- indium aluminum nitride (InAlN2) (P3m1), +0.8% biaxial strain in the (0001) plane: DFT-PBEsol volume 13.1 Å³/atom
- β1-trinickel silicide, -0.8% uniaxial strain along [111]: DFT-PBEsol (remark: doubtful) resistivity at 300 K 36.0 μΩ cm [observed: unstrained Ni3Si (Pm-3m): resistivity 90 μΩ cm (295 K, upper end of the range 80–90 quoted in a review's table)]
- Na8SO3 (Pm-3m): PET-OMAD-S (machine-learned potential) volume 16.3 Å³/atom
- magnesium cadmium selenide (MgCdSe2) (P3m1): DFT (LDA) hole mass (harmonic mean over directions) 0.325 m_e